Formula, Symmetry, System, measured, Method, Result
Ta8Pt2C7, P-3m1, -, -, r2SCAN meta-GGA, enthalpy of formation -0.65 eV per atom
orthorhombic Cu₆RbO₈, Pmmm, -, -, r2SCAN meta-GGA, bulk modulus B_0 53 GPa
Sc3InO6, Pcca, -, -, r2SCAN meta-GGA, D_calc 4.70 g/cm³; E_compound − E_competing phases 16 meV atom⁻¹; cohesive energy 6.49 eV per atom
rhombohedral HfCdN₂, R-3m, -, -, r2SCAN+rVV10, enthalpy of formation -1.04 eV per atom
rhombohedral SnLi₄, R-3m, -, -, r2SCAN+rVV10, D_calc 2.73 g/cm³; E_compound − E_competing phases 15 meV atom⁻¹; cohesive energy 2.37 eV per atom; D(E_F) 0.19 per eV per atom
beta-GaO₂H, -, -, "GaO2H (Pnma): formation enthalpy -705.1 kJ/mol (powder, from solubility measurements and heat-capacity entropy)", HSE06 hybrid DFT, enthalpy of formation -1.61 eV per atom
Tl2MoO4, C2, -, -, HSE06 hybrid DFT, calculated min. direct gap 4.30 eV; bandgap calculated with spin–orbit coupling (SOC) 3.94 eV
Ca4NiAu7, P1, "(010) surface, no spin", -, r2SCAN meta-GGA, surface energy γ 0.75 J/m^2
KHf7NbC2N8, Pm, -, -, r2SCAN meta-GGA, volume per atom 13.9 Å3/atom
orthorhombic Sc₂YO₄, Cmcm, -, -, r2SCAN meta-GGA, G 102 GPa; elastic modulus (E) 257 GPa
orthorhombic NbTiB₂, Cmcm, -, -, r2SCAN meta-GGA, magnetic moment 0.00 μB per atom
NiPd2Al2Si, P212121, -, -, r2SCAN meta-GGA, calculated VBM–CBM gap 0.00 eV